{"formula": "orthorhombic AuCuSn₈", "sg": "C222, orthorhombic", "case": "uniaxial strain ∥ [010]: +0.5%", "xc": "PBE+D3(BJ)", "atomic volume [A^3/atom]": 25.0}
{"formula": "tetragonal Fe₈Co₇Ni", "sg": "P4/mmm, tetragonal", "case": "biaxial ε_∥ = +1%, (001) plane", "xc": "WC", "electronic density of states near the Fermi level (within about 0.4 eV) [states/eV per atom]": 0.808, "spin polarisation in the vicinity of the Fermi level [%]": -58.97, "largest local magnetic moment (spin contribution) [μ_B]": 2.847}
{"formula": "tetragonal PbTiO₃ (PTO)", "sg": "P4mm, tetragonal", "case": "biaxial ε_∥ = +3.6%, (100) plane", "xc": "WC", "theoretical minimum vertical band gap [eV]": 2.104}
{"formula": "orthorhombic ordered Ge₀.₅Si₀.₅O₂", "sg": "Cmmm, orthorhombic", "xc": "HSE06", "theoretical bandgap [eV]": 5.12}
{"formula": "trigonal WReS₃Se", "sg": "P3m1, trigonal", "xc": "PBE+D3(BJ)", "D_calc [g cm⁻³]": 8.566, "mean NN distance [Å]": 2.421, "cell parameter a [Å]": 3.135, "c-axis length [Å]": 12.42, "mean bond length between the Re site and its 6 nearest neighbours [Å]": 2.474}
{"formula": "delta-tungsten mononitride", "sg": "P6̄m2, hexagonal", "case": "at p = 4 GPa", "xc": "PET-MAD-S 1.6 (machine-learned potential)", "min. optical phonon freq. at Γ (imag. as negative) [cm^-1]": 414.4}
{"formula": "antifluorite magnesium germanide", "sg": "Fm3̄m, cubic", "xc": "PBE", "remark": "without LO-TO splitting", "highest optical phonon frequency at Γ [cm^-1]": 248}
{"formula": "tetragonal V₆PtPd", "sg": "P4/mmm, tetragonal", "xc": "PBE", "electronic density of states near the Fermi level (within about 0.2 eV) [states/eV per atom]": 1.285}
{"formula": "cubic perovskite potassium magnesium trifluoride", "xc": "SevenNet-l3i5 (machine-learned potential)", "polycrystalline longitudinal elastic wave velocity v_l [km/s]": 6.412, "speed of sound (shear waves, polycrystal) [km/s]": 3.781, "Debye temperature from elastic constants [K]": 526.4, "experiment": "longitudinal speed of sound 6.62 km/s (perovskite structure, polycrystal), transverse speed of sound 3.87 km/s (perovskite structure, polycrystal), Debye temperature 547 K (295 K, from elastic constants, from the room-temperature average sound velocity listed by Poirier)"}
{"formula": "HfZrSe3Te", "case": "sheet", "xc": "PBEsol", "workfunction [eV]": 5.05}
{"formula": "tetragonal BaMgTa₂N₄", "sg": "I4̄m2, tetragonal", "case": "at the lattice parameters of SrMgTa₂N₄", "xc": "PBE", "mean NN distance [Å]": 2.115, "mean bond length between the Ba site and its 6 nearest neighbours [Å]": 2.391}
{"formula": "InSbTe3", "case": "sheet, -1.5% biaxial strain in its plane", "xc": "PBE", "remark": "doubtful", "valence band maximum below the vacuum level [eV]": 4.67}
{"formula": "cubic Ta₂MoLi", "sg": "Fm3̄m, cubic", "xc": "PBEsol", "ν_H": 0.390, "polycrystalline longitudinal elastic wave velocity v_l [km/s]": 4.335, "speed of sound (shear waves, polycrystal) [km/s]": 1.844, "Debye temperature from elastic constants [K]": 246.8}
{"formula": "monoclinic Ge₂SiN₄", "sg": "Pm, monoclinic", "case": "uniaxial strain ∥ [010]: +1%", "xc": "LDA", "longest N bond length in the first coordination shell [Å]": 1.857, "average transverse strain [%]": -0.209}
{"formula": "KZnAs", "sg": "P63/mmc", "xc": "HSEsol", "theoretical bandgap [eV]": 1.15}
{"formula": "orthorhombic SnHfSi₂O₈", "sg": "Imm2, orthorhombic", "xc": "PBE", "remark": "doubtful: it includes the strain energy of another functional's geometry", "ΔH_f [eV atom⁻¹]": -2.52}